Simulation summary

With r2SCAN+rVV10, we obtain for monoclinic ordered CdPb₂I₅.₅Br₀.₅ (space group #6) (constrained to the Sr₂Pb₄I₁₁Br lattice) a theoretical band gap of 2.29 eV.
With r2SCAN, we obtain for rhombohedral Zn₂SbTi₃O₈ (space group #166) (+2% (101̄0) biaxial strain, out-of-plane dimension fixed) a mean distance to the nearest neighbour of 2.060 Å, a shortest distance from Sb to its first shell of neighbours of 2.274 Å and a longest distance from Sb to its first shell of neighbours of 2.279 Å.
With LDA (VWN), we obtain for tetragonal Co₃Al₂ (space group #123) a theoretical band gap of 0.00 eV.
With r2SCAN+SOC, we obtain for orthorhombic Ag₃Pd₃InSb (space group #44) (-2.4% equibiaxial strain in (010)) a theoretical band gap of 0.00 eV.
Calculations on tetragonal CdSnZn₂Te₄ (space group #82) (-0.75% equibiaxial strain in (001)) with PET-MAD-S 1.6 (machine-learned potential) yield an energy relative to the unstrained cell of 0.322 meV/atom and a mean in-plane stress, positive in tension of -0.199 GPa.
With PBEsol, we obtain for cubic Lu₃ScSb₄ (space group #221) (uniaxial strain ε = +1.5% along [111]) (remark: doubtful) an extinction coefficient at 589 nm of 2.202.
Calculations on rhombohedral BiAlO₃ (-1% equibiaxial strain in (101̄0)) with PBEsol (remark: doubtful) yield a hole mass (harmonic mean over directions) of 1.354 m_e.
With PBEsol, we obtain for Au5AgSb (space group P4/mmm) a formation energy of 0.03 eV/atom.
With r2SCAN+rVV10, we obtain for rhombohedral Hf₂VS₆ (space group #148) (remark: doubtful) a density of states within about 0.2 eV of the Fermi level of 0.357 states/eV per atom.
With LDA, we obtain for Ni4Pd3 (space group I4/mmm) (on the lattice of Ni4Ag3) a density of states within about 0.2 eV of the Fermi level of 1.729 states/eV per atom, a spin polarisation near the Fermi level of -70.40 % and a largest spin moment on one atom of 0.720 μB.
With r2SCAN+rVV10, we obtain for orthorhombic AgAlSe₂ (silver aluminum selenide) (space group #33) (remark: doubtful: it includes the strain energy of another functional's geometry) a formation energy of -0.71 eV/atom.
With r2SCAN, we obtain for orthorhombic La₄PdAg₃ (space group #25) (+1.5% equibiaxial strain in (001)) a volume of 28.3 Å³/atom.
Calculations on Cu3AlGa2Te6 (space group Cm) (Cm order with 40% unlike pairs) with HSE06 yield a density of states within about 0.4 eV of the Fermi level of 0.071 states/eV per atom.
With rev-vdW-DF2, we obtain for monoclinic GaAs₅ (space group #9) (pressure: 4 GPa) a longest distance from Ga to its first shell of neighbours of 2.638 Å and a change in volume of -15.21 %.
With HSE06, we obtain for cubic BaSi₂ (barium disilicide) (space group #212) (pressure: 3 GPa) a volume of 24.0 Å³/atom. In the lab, BaSi2 (P-3m1) at ambient pressure shows a volume of 25.20 Å³/atom (diffraction).
Calculations on trigonal ordered In₀.₇₅Al₀.₂₅P₀.₇₅As₀.₂₅ (space group #156) (-2.25% equibiaxial strain in (0001)) with GFN1-xTB (tight binding) yield a volume of 24.6 Å³/atom.